formula & space group & case & theory & remark & result & experiment \\
\hline
Sc$_2$BiFeO$_6$ & #146 & neutral $\mathrm{V_{Fe}}$ center, 40-atom supercell & GGA-PBE & - & M$_{tot}$ per cell 14 Bohr magnetons; largest on-site spin moment 3.751 Bohr magnetons & - \\
WPt$_3$ & #139 & (100) surface plane, 7.8 Å slab & GGA-PBE & - & mean NN distance 2.649 Å; film thickness (nucleus to nucleus) 5.963 Å; smallest interatomic separation 2.584 Å & - \\
MgSnGeO$_5$ & #38 & - & LDA & doubtful: it includes the strain energy of another functional's geometry & formation energy per atom -2.25 eV per atom & - \\
HfMoN2 & P-6m2 & neutral Mo vacancy, 32-atom cell & r²SCAN & - & N(E) within ~0.4 eV of E$_F$ 0.449 states/eV per atom & - \\
FeCu & #123 & - & MACE-MPA-0 (machine-learned potential) & - & formation energy per atom 0.15 eV per atom & FeCu (alloy, Fm-3m): formation enthalpy = 25.99 kJ/mol (DSC heat of decomposition into Fe and Cu) \\
LaY2AlO6 & Cmc21 & - & r²SCAN & - & mixing energy relative to La$_3$AlO$_6$ and Y$_3$AlO$_6$ in the Cmc21 structure 9.122 meV atom⁻¹ & - \\
AlBN2 & - & (010) film, about 10 Å thick (on the ordered crystal's own axes) & HSE & - & calculated band gap 3.22 eV & - \\
matlockite-type SrFCl & - & $\mathrm{La_{Sr}}$ center, 1/8 substitution & GGA-PBE & doubtful & M$_{tot}$ per cell 0.185 Bohr magnetons; largest on-site spin moment 0.085 Bohr magnetons & - \\
In5P4As & I-4m2 & - & MACE-MPA-0+D3(BJ) (machine-learned potential) & - & lowest zone-center optical phonon frequency (negative if imaginary) 49.14 1/cm & - \\
LaYV$_2$O$_8$ & #119 & - & LDA & - & formation energy per atom -3.29 eV per atom & - \\
K2PtH4 & I4/mmm & (100) surface, 14.2 Å film & LDA & - & ionisation energy 4.96 eV & - \\
CuAgGa$_2$Se$_4$ & #82 & $\mathrm{Pb_{Cu}}$ center, 1/4 substitution & MACE-MPA-0 (machine-learned potential) & - & ΔE$_{sub}$ 0.61 eV & - \\